Al3AsSb2 [P3m1] | PET-OMat-S (machine-learned potential) (remark: without LO-TO splitting) | highest-frequency Γ mode without LO–TO splitting 348 cm-1
In2PSb [P-4m2] | DFT (PBE) (remark: without LO-TO splitting) | highest-frequency Γ mode without LO–TO splitting 261 cm-1
8H-ZnS [P6₃mc] | r2SCAN meta-GGA (remark: without LO-TO splitting) | highest-frequency Γ mode without LO–TO splitting 342 cm-1; vs observed: ZnS (F-43m): highest zone-centre phonon = 278 cm⁻¹ (at 16 K, by Raman scattering)
fluorite-type LuH2 [Fm-3m] | DFT (PBEsol) (remark: without LO-TO splitting) | highest-frequency Γ mode without LO–TO splitting 1206 cm-1; vs observed: highest zone-centre phonon = 1200 cm⁻¹ (powder, Raman spectroscopy)
Cd₂PI [R3m], biaxial ε∥ = -1.5%, (0001) plane | PBE+D3(BJ) (remark: without LO-TO splitting) | highest-frequency Γ mode without LO–TO splitting 308 cm-1
Mg2FeH6 [Fm-3m] | MACE-MPA-0 (machine-learned potential) (remark: without LO-TO splitting) | highest-frequency Γ mode without LO–TO splitting 1912 cm-1; vs observed: highest zone-centre phonon = 1873 cm⁻¹ (Raman and inelastic neutron scattering)
GaP, +4.5% [110]/[001] shear strain | GFN1-xTB (tight binding) (remark: without LO-TO splitting) | highest-frequency Γ mode without LO–TO splitting 314 cm-1; vs observed: unstrained GaP (F-43m): highest zone-centre phonon = 364.2 cm⁻¹ (far-infrared ellipsometry)
AuCu2AsTe4 [P-42m] | PET-MAD-S 1.6 (machine-learned potential) (remark: without LO-TO splitting) | highest-frequency Γ mode without LO–TO splitting 186 cm-1
MoSSe, sheet | revPBE (remark: without LO-TO splitting) | highest-frequency Γ mode without LO–TO splitting 422 cm-1
Mo3Co [P4/mmm] | PET-OMat-S (machine-learned potential) (remark: without LO-TO splitting) | highest-frequency Γ mode without LO–TO splitting 251 cm-1
Zn₄SSe₂Te [Pm] | PET-MAD-S 1.6 (machine-learned potential) (remark: without LO-TO splitting) | highest-frequency Γ mode without LO–TO splitting 282 cm-1
Al₂NiRu [P4/mmm], biaxial ε∥ = +3%, (001) plane | PET-OMat-S (machine-learned potential) (remark: without LO-TO splitting) | highest-frequency Γ mode without LO–TO splitting 401 cm-1